| formula | space group | system | theory | volume [Å³/atom] | experimental value |
|---|---|---|---|---|---|
| CaCN2 | R-3m | - | PBEsol | 14 | volume 14.54 Å³/atom (diffraction) |
| ordered InSb0.5P0.5 | P-4m2 | - | PBEsol | 30 | - |
| alpha-lithium metaaluminate | R-3m | - | PBE | 8 | LiAlO2 (P41212): volume 10.52 Å³/atom (diffraction) |
| gallium antimonide (GaSb) | - | - | vdW-DF-C09 | 29 | - |
| ordered CdSe0.25S0.75 | Cm | - | PBEsol | 26 | - |
| WC-type molybdenum phosphide | - | - | PET-OMAD-S (machine-learned potential) | 14 | volume 14.35 Å³/atom (diffraction) |
| ringwoodite (magnesium orthosilicate) | - | +1.6% biaxial strain in the (001) plane | PBEsol | 10 | unstrained Mg2SiO4 (Fd-3m): volume 9.36 Å³/atom (diffraction) |
| tetragonal LaC2 | I4/mmm | - | PET-OMat-S (machine-learned potential) | 17 | volume 16.95 Å³/atom (diffraction) |
| ZrSc2B6 | R-3m | - | PBEsol | 10 | - |
| BeHgS2 | P3m1 | - | r2SCAN+rVV10 | 19 | - |
| berndtite (tin(IV) sulfide) | P-3m1 | at 1.5 GPa | PET-OMat-S+D3(BJ) (machine-learned potential) | 22 | - |
| rock-salt lanthanum phosphide | Fm-3m | at 2 GPa | BLYP | 29 | LaP (Fm-3m) at ambient pressure: volume 27.34 Å³/atom (diffraction) |